Formula & Symmetry & System & experimental value & Theory & Remark & Mean atomic volume [Å³/atom] \\
\hline
Ti$_2$CoNiSi$_2$ & R3m & +2% (0001) biaxial strain & - & PET-OMAD-S (machine-learned potential) & - & 14.5 \\
Mg$_2$Cu$_5$O$_7$ & Imm2 & - & - & PET-OMat-S (machine-learned potential) & doubtful: it relaxed to a cell whose proportions differ from the given one's by over 8% & 11.8 \\
YGeTeO$_6$ & P312 & - & - & MACE-MPA-0 (machine-learned potential) & - & 13.0 \\
GaAs & P2/m & - & GaAs (F-43m): volume = 22.59 Å³/atom (diffraction) & mBEEF & - & 18.3 \\
TiV$_3$C$_3$ & R3m & +1.5% (0001) biaxial strain & - & GAM & - & 10.2 \\
SrAsH & R3m & +1.5% biaxial strain in the (0001) plane & - & PBEsol+D3 & - & 21.3 \\
defect chalcopyrite MnGa$_2$Se$_4$ & - & -0.5% [001] uniaxial strain & unstrained MnGa2Se4 (I-4): volume = 24.76 Å³/atom (diffraction) & DFT-r2SCAN & - & 25.2 \\
IrTi$_4$Al$_5$ & P4/mmm & - & - & vdW-DF3-opt1 & - & 15.5 \\
MnCoNi$_6$ & Pmm2 & +0.75% [001] uniaxial strain & - & DFT-PBEsol & - & 10.6 \\
La$_2$BiTe & Fddd & - & - & PET-OMat-S (machine-learned potential) & - & 35.5 \\
Si$_6$CSn$_4$Ge & P1 & -0.5% (010) biaxial strain & - & DFT (LDA) & - & 21.3 \\
Se$_2$S & P1 & -2.4% (001) biaxial strain & - & r2SCAN+D3(BJ) & - & 28.5 \\
KLuO$_2$ & P6$_3$/mmc & - & - & MACE-MPA-0 (machine-learned potential) & - & 15.5 \\
CaO6Cl2 & C2/c & - & - & DFT-r2SCAN & - & 14.1 \\
NbMo$_2$Pt$_2$Ga$_6$ & Cm & - & - & DFT-HSE06 & - & 15.5 \\
Kr & Im$\bar{3}$m & - & - & HSE06+D3 & doubtful: two programs disagree under rVV10 & 55.5 \\
PbSnCdSe$_3$ & P2$_1$/m & - & - & DFT-PBEsol & - & 28.1 \\
Ba2NiP2 & I4/mmm & - & - & DFT-r2SCAN & - & 31.9 \\
Ti6TeS & Amm2 & Amm2 order with 67% unlike pairs & - & DFT-r2SCAN & - & 16.8 \\
Fe6GaSi & P-6m2 & - & - & DFT-PBEsol & - & 11.2 \\
C$_4$H$_5$N$_3$O$_2$ & P1 & +2% [010] uniaxial strain & unstrained C4H5N3O2 (P1): volume = 9.69 Å³/atom (105 K, diffraction) & r2SCAN+D3(BJ) & - & 9.4 \\
Ba$_3$FeRuO$_8$ & R3m & - & - & PET-OMat-S (machine-learned potential) & - & 17.1 \\
NaAlSiO$_4$ & C2 & - & NaAlSiO4 (P32): volume = 13.44 Å³/atom (300 K, diffraction) & DFT-PBEsol & - & 13.5 \\
ordered In$_{0.125}$Ga$_{0.375}$Al$_{0.5}$As & R3m & - & - & MACE-MPA-0+D3(BJ) (machine-learned potential) & - & 23.4 \\